Simulation summary

compound  space group  system  experiment  theory  remark  result
WMo₃N₄  P-6m2, no. 187  -1.5% (0001) biaxial strain  -  PBE  -  volume per atom 9.9 Å^3/atom
HfAg₃  P6₃/mmc, no. 194  in the unit cell of HfPd₃  -  r²SCAN  -  density of electronic states g(E) within roughly 0.4 eV on either side of the Fermi level 0.863 states/eV per atom
MgSnO₃  Pm-3m, no. 221  -  -  r²SCAN  -  calculated smallest valence-to-conduction band gap at the same k-point 2.866 eV
TiMoSe₂Te₂  Pm, no. 6  -  -  SevenNet-l3i5 (machine-learned potential)  doubtful: it includes the strain energy of another functional's geometry  E_form -0.59 eV per atom
HfSn3O8  Pmmm  -  -  r²SCAN  -  E_form -2.40 eV per atom
rock-salt RbBr  -  -1% (001) biaxial strain  -  PBE+D3(BJ)  -  effective mass of electrons 0.37 m_e
VSnS4  P2/m  +1.5% biaxial strain in the (100) plane  -  PBE+D3(BJ)  -  maximum first-shell V–neighbour separation r_max 2.408 Å; (100) out-of-plane strain -1.365 %
GaTe  -  sheet  -  r²SCAN  -  valence band maximum below the vacuum level 5.52 eV
Mn₂CoNi₂  I4mm, no. 107  -  -  AM05  doubtful  total magnetic moment per atom 0.40 Bohr magnetons per atom
FeNi₂  I4/mmm, no. 139  -  -  MEAM (force field)  -  modulus of rigidity (Hill average) 70.00 GPa; Hill Young's modulus EH 185.7 GPa; single-crystal elastic constant C11 347.1 GPa; single-crystal elastic constant C12 78.78 GPa; single-crystal elastic constant C13 109.3 GPa; single-crystal elastic constant C33 311.4 GPa
TaSbO5  Amm2  -2.4% uniaxial strain along [010]  -  PBEsol  -  hole effective mass mh* harmonically averaged over directions 2.034 m_e; E(ε) − E(0) 6.655 meV atom⁻¹; uniaxial stress σ (positive in tension) -6.221 GPa
gamma-CuI  F-43m, no. 216  -  static permittivity 6.5 (experimental value quoted from Hanson et al.)  PBE  doubtful  low-frequency dielectric constant 8.1
W3MoO12  P4mm  at 4 GPa  -  LDA  -  calculated smallest valence-to-conduction band gap at the same k-point 0.206 eV
Ru₄GeSi₃  R3, no. 146  +1.2% strain applied along the [0001] axis  -  HSE06@PBE  doubtful: the step to a band edge, which was taken from another method's bands, may not hold here  calculated Eg 0.29 eV
CeRuPO  P4/nmm, no. 129  -  saturation moment per atom 0.3 μB (tetragonal ZrCuSiAs type, single crystal, in a saturating field, in the basal plane, magnetization)  PBE  -  total magnetic moment per atom 0.25 Bohr magnetons per atom
Na2HCl  R-3m  +1% biaxial strain in the (0001) plane  -  PET-MAD-S 1.6 (machine-learned potential)  -  E(ε) − E(0) 0.604 meV atom⁻¹; average in-plane normal stress (+ tensile, − compressive) 0.511 GPa
MgZnSn₂O₆  R3, no. 146  -  -  PBEsol  -  single-crystal elastic constant C13 89.65 GPa; single-crystal elastic constant C33 219.1 GPa; single-crystal elastic constant C44 49.41 GPa; νH 0.320; polycrystalline longitudinal sound velocity 6.240 km/s; polycrystalline transverse sound velocity 3.208 km/s
B5N2As3  Imm2  at 16 GPa  -  PBE  -  lattice constant a 3.002 Å; lattice parameter b 14.94 Å; unit-cell edge length c 4.282 Å; density 5.307 g/cc; mean nearest-neighbour distance 1.717 Å; minimum first-shell distance around B 1.549 Å
InVC₂  P6₃mc, no. 186  -  -  PBE  -  effective mass of electrons 0.76 m_e
Sn₂GeSiO₈  P2/m, no. 10  -2% (001) biaxial strain  -  rigid-ion Morse (force field)  -  volume per atom 10.1 Å^3/atom
Cu2Cd5  P63/mmc  -0.75% uniaxial strain along [0001]  -  PBE  -  density of electronic states g(E) within roughly 0.4 eV on either side of the Fermi level 0.255 states/eV per atom
GeScGaTe4  R3m  -  -  LDA  without LO-TO splitting  top zone-centre optical mode 248 cm-1
CdIn₂SnSb₄  Cm, no. 8  -  -  PBEsol  -  volume per atom 34.5 Å^3/atom
LaAlO3  I4/mcm  -  -  PBE  without LO-TO splitting  top zone-centre optical mode 730 cm-1
vacancy-ordered double perovskite Rb₂SnBr₆  Fm-3m, no. 225  pressurized to 4 GPa  -  LDA  -  calculated smallest valence-to-conduction band gap at the same k-point 0.382 eV
CaFCl  P4/nmm, no. 129  -  -  GW (G₀W₀@PBE)  -  calculated Eg 8.84 eV
LiSc₂Ga₂  P4/mbm, no. 127  +2.4% (100) biaxial strain  -  r²SCAN  -  volume per atom 19.7 Å^3/atom
orthorhombic perovskite KNbO₃  -  -2.25% (100) biaxial strain  -  revPBE  -  calculated smallest valence-to-conduction band gap at the same k-point 2.429 eV
Fe₇Co₃Pd₃Ni  P4mm, no. 99  +3.6% (001) biaxial strain  -  PBE  doubtful: the average over energy may be far from the value at the Fermi level itself, and can even change the other way  density of electronic states g(E) within roughly 0.4 eV on either side of the Fermi level 0.988 states/eV per atom; spin polarization P close to the Fermi level -70.51 %
SnVS₂Se₂  -  freestanding sheet, in the unit cell of SnHfS₂Se₂  -  r²SCAN  -  density of electronic states g(E) within roughly 0.2 eV on either side of the Fermi level 0.328 states/eV per atom; spin polarization P close to the Fermi level 69.88 %; highest spin moment of any atom 1.179 μ_B
LiCoF4  P21/c  -3% uniaxial strain along [100]  -  r²SCAN  not the ground state  total magnetic moment per atom 0.67 Bohr magnetons per atom
Sb₄SSe₅  -  freestanding sheet  -  PBE  -  effective mass of electrons 0.12 m_e